Simulation summary

Compound & Symmetry & Theory & Remark & Highest Γ-point phonon frequency [cm⁻¹] & measured \\
\hline
chalcopyrite LiGaTe$_2$ & - & PET-OMAD-S (machine-learned potential) & without LO-TO splitting & 325 & highest zone-centre phonon 340 cm⁻¹ (Raman and infrared spectra) \\
Nb$_3$Ir & #223 & DFT-r2SCAN & without LO-TO splitting & 296 & - \\
VGa2 & P6/mmm & DFT-PBEsol & without LO-TO splitting & 233 & - \\
NaCl-type SrS & - & DFT-PBEsol & without LO-TO splitting & 185 & zone-centre TO phonon 185 cm⁻¹ \\